First-principles data

HfTiWSi6 [P2] was studied in DFT-r2SCAN, where its density of states within about 0.2 eV of the Fermi energy equals 0.232 states/eV per atom.

Tl2Ga2Se3Te [P3m1] was studied in DFT (LDA) (remark: doubtful: it includes the strain energy of another functional's geometry), where its formation enthalpy equals -0.26 eV atom⁻¹.

LiLuO2 [R-3m, #166] was studied in DFT-PBE, where its lowest q = 0 optical phonon frequency ν_opt (minus sign if imaginary) equals 72.26 cm⁻¹.

Within DFT-PBEsol, Ba4BiAsSb2O12 [I4/mmm] (+2% uniaxial strain along [001], other dimensions held) is found to have an average nearest-neighbor distance ⟨d_NN⟩ of 2.191 Å, a d_min(Ba–first shell) of 2.958 Å and a largest Ba–ligand distance in the first coordination shell of 3.042 Å.

MoW [Cmmm, #65] (+0.8% (100) biaxial strain) was studied in EAM (force field), where its lowest q = 0 optical phonon frequency ν_opt (minus sign if imaginary) equals 147.8 cm⁻¹.

Within DFT (LDA), L12 Ni3Pd [Pm-3m] (remark: doubtful) is found to have an average band velocity magnitude at E_F of 2.458 10⁵ m/s.

Within SCAN, GePd2 [Pnma, #62] is found to have a density of states within about 0.4 eV of the Fermi energy of 0.223 states/eV per atom.

Within PET-OMat-S (machine-learned potential), Co3Ni3Sn2 [Pmm2, #25] is found to have a formation enthalpy of -0.02 eV atom⁻¹.

Within MACE-MPA-0 (machine-learned potential), AuLaO6Ti2 [P4/mmm, #123] (remark: without LO-TO splitting) is found to have a top zone-centre optical mode of 685 cm⁻¹.

O6PbSr2Ti [P4/mmm, #123] was studied in DFT-r2SCAN (remark: doubtful: it includes the strain energy of another functional's geometry), where its formation enthalpy equals -2.64 eV atom⁻¹.

Within DFT-PBE, a free-standing 2D crystal of HgNbS2Se is found to have a calculated lowest direct bandgap of 1.384 eV.

IrO8Ru3 [C2/m, #12] was studied in MACE-MPA-0 (machine-learned potential), where its formation enthalpy equals -1.12 eV atom⁻¹.

Within DFT (LDA), BaO3Sn [Pm-3m, #221] (lattice fixed to that of BaPbO3) (remark: doubtful) is found to have a density of states within about 0.2 eV of the Fermi energy of 0.027 states/eV per atom.

Within DFT-PBE, F4MgMn [Cmmm, #65] (+3% strain along [010], no Poisson relaxation) is found to have a calculated band gap of 2.22 eV.

Within DFT-PBEsol, ZrWMo4N6 [P3m1] (+1.2% uniaxial strain along [1-100]) is found to have a length of lattice vector a of 2.887 Å, a cell length c of 17.11 Å, a volumetric mass density of 10.06 g/cm3, an average nearest-neighbor distance ⟨d_NN⟩ of 2.165 Å, a d_min(Mo–first shell) of 2.141 Å and a largest Mo–ligand distance in the first coordination shell of 2.207 Å.

C-type La2O3 was studied in DFT-PBE, where its calculated lowest direct bandgap equals 3.668 eV. Experimentally, La2O3 (C-form, Ia-3) has an optical gap of 5.6 eV (film, onset of strong absorption, UV absorption edge).

La5Sn3 [P63/mcm, #193] (lattice fixed to that of La5Pb3) was studied in DFT-r2SCAN, where its average nearest-neighbor distance ⟨d_NN⟩ equals 3.327 Å and its mean distance d_avg of the 11 nearest atoms from the Sn site equals 3.617 Å.

Within DFT-PBEsol, AuCuIn [Imma, #74] (remark: doubtful: it includes the strain energy of another functional's geometry) is found to have a formation enthalpy of -0.05 eV atom⁻¹.

KLiSe [P4/nmm, #129] (+1.6% axial strain in the [100] direction) was studied in PBE+D4, where its cell volume per atom equals 24.3 Å³ per atom. Measurements on unstrained KLiSe (P4/nmm) find a volume of 24.62 Å³/atom (diffraction).

Si5C3Ge2 [I-4m2] (+3% biaxial strain in the (001) plane) was studied in r2SCAN+rVV10, where its density of states within about 0.2 eV of the Fermi energy equals 0.066 states/eV per atom.

CrO2Pd [C2/m, #12] (+3% strain along [010], no Poisson relaxation) was studied in DFT-r2SCAN, where its density of states within about 0.4 eV of the Fermi energy equals 0.155 states/eV per atom and its maximum local spin moment equals 2.271 μ_B. In experiments on CrO2Pd (R-3m), the ordered moment is 2.2 μB (for Cr, at 2 K, by neutron diffraction, on a single crystal).

BaNb2P2O11 [R-3m] was studied in DFT-PBE, where its cell volume per atom equals 15.2 Å³ per atom.

Ba2O6ScTa [Amm2, #38] was studied in DFT-PBEsol, where its effective mass of electrons equals 0.73 m₀.

Within DFT-PBE, BaFe4Se6Sr [Amm2, #38] (collinear AFM, moments changing sign from one (001) plane to the next) is found to have a cell volume per atom of 24.6 Å³ per atom.